## Sb3O2Se3 [I4/mmm]
r²SCAN+rVV10 results
V/N: 20.9 Å³/atom

## Cd2SiTe4 [I-42m]
r²SCAN results
V/N: 34.9 Å³/atom

## Nb3W2B6 [Cmmm]
r²SCAN results
V/N: 10.4 Å³/atom

## 8-MnP4
r²SCAN results
V/N: 14.4 Å³/atom
experimental value: MnP4 (P-1): volume = 14.60 Å³/atom (diffraction)

## Sr3Ga2N4 [C2/c]
HSE06 results
V/N: 15.6 Å³/atom

## AgBiTe2 [R-3m]
r²SCAN+rVV10 results
V/N: 29.0 Å³/atom
experimental value: AgBiTe2 (P-3m1): volume = 29.89 Å³/atom (diffraction)

## Ba2Si3O8 [P21]
r²SCAN results
V/N: 15.7 Å³/atom
experimental value: volume = 15.67 Å³/atom (diffraction)

## HfZr2N [Cmc21]
r²SCAN+rVV10 results
V/N: 17.8 Å³/atom

## NaLi2Sb [Fm-3m]
r²SCAN+rVV10 results
V/N: 19.5 Å³/atom

## MoSi [P213]
r²SCAN results
V/N: 14.3 Å³/atom

## Ca4RhZn [C2/c]
r²SCAN results
V/N: 29.2 Å³/atom

## LuCuO3 [Pnma]
r²SCAN results
V/N: 10.8 Å³/atom

## Cd2ZnSe3 [Cc]
r²SCAN+rVV10 results
V/N: 26.2 Å³/atom

## LiBa3Mg [Pmc21]
PBEsol results
V/N: 45.3 Å³/atom

## PdAl31O48 [R3]
r²SCAN results
V/N: 8.6 Å³/atom

## GaSb3O6 [Cmc21]
HSE06 results
V/N: 16.8 Å³/atom

## Ba8Ta7MoO16N8 [P4mm]
r²SCAN results
V/N: 14.2 Å³/atom

## CsLuMgTe3 [Cmcm]
r²SCAN results
V/N: 37.5 Å³/atom

## ZrNbCF [R3m]
r²SCAN results
V/N: 16.7 Å³/atom

## Bi7RhSb24Se48 [Cm]
r²SCAN+rVV10 results
V/N: 28.3 Å³/atom

## GaTi7N8 [Fm-3m]
r²SCAN results
V/N: 9.5 Å³/atom

## CuIn5S8 thiospinel
r²SCAN+rVV10 results
V/N: 21.8 Å³/atom

## CaV2O6 [C2/m]
r²SCAN+U results
V/N: 14.2 Å³/atom

## Ag3O4 [P21/c]
r²SCAN results
V/N: 13.1 Å³/atom
experimental value: volume = 12.84 Å³/atom (diffraction)